Simulation summary

PET-OMat-S (machine-learned potential) run on zinc-blende GaP (F-43m), +2% uniaxial strain along [110] finished: volume = 21.1 A^3/atom; vs experiment: unstrained GaP (F-43m): volume 20.24 Å³/atom (diffraction)
PBE+U run on MnNa2Ge2O6 (No. 43) finished: max. atomic spin moment m_s = 4.580 Bohr magnetons
r2SCAN run on C3Si (No. 115) finished: θ_D from elastic constants = 1493 K
PBE run on Ni3Fe intermetallic (No. 12) finished: distance from iron to the closest atom in its first coordination shell = 2.499 Å, distance from Fe to its farthest first-shell neighbor = 2.508 Å
PBE run on Zn3Be2S4Se (No. 160), under uniaxial strain of +2.4% in the [11-20] direction finished: calculated band gap = 2.73 eV
SevenNet-l3i5 (machine-learned potential) run on hafnium zirconium oxide HfZrO4 (No. 4), biaxially strained by +1.2% in the (010) plane finished: energy difference ΔE with respect to the unstrained lattice = 2.729 meV atom⁻¹, average in-plane stress (tensile positive) = 3.113 GPa
PBE+D3(BJ) run on CaMgNH (I41md) finished: lowest q = 0 optical phonon frequency ν_opt (minus sign if imaginary) = 120.2 cm-1, average high-frequency dielectric constant = 6.098, long-wavelength refractive index n_∞ averaged over polarisation directions = 2.470
r2SCAN run on MnFe2Pd4Ni5 (Pmm2), +1.2% biaxial strain in the (100) plane finished: electronic density of states near the Fermi level (within about 0.4 eV) = 0.558 states/eV per atom, spin polarisation in the vicinity of the Fermi level = -49.65 %, max. atomic spin moment m_s = 3.958 Bohr magnetons
PBE run on WSe3 (P4/nmm) (remark: doubtful) finished: electronic density of states near the Fermi level (within about 0.2 eV) = 0.319 states/eV per atom
PBE0@PBE run on CdPO3 (R3), -1.2% uniaxial strain along [0001] finished: calculated band gap = 3.01 eV
PBE0 run on ZrHfI4Cl4 (No. 3), lattice parameters set to HfZrBr4Cl4 values finished: calculated band gap = 3.07 eV
PBE run on CdAs (Fm-3m) finished: B_0 = 61 GPa
PBEsol run on GeSe2, sheet, +0.8% biaxial strain in its plane (remark: without LO-TO splitting) finished: maximum zone-center phonon frequency (no LO-TO splitting) = 281 cm-1
EAM (force field) run on Fe2Co2PtNi (Amm2), -2% biaxial strain in the (001) plane finished: volume = 11.4 A^3/atom
MACE-MPA-0 (machine-learned potential) run on Ni3Cu3Sn2 intermetallic (No. 38), biaxially strained by +1.2% in the (100) plane finished: volume = 13.8 A^3/atom
PBEsol run on NiBrI, 2D slab, lattice parameters set to NiClI values finished: lowest q = 0 optical phonon frequency ν_opt (minus sign if imaginary) = 88.96 cm-1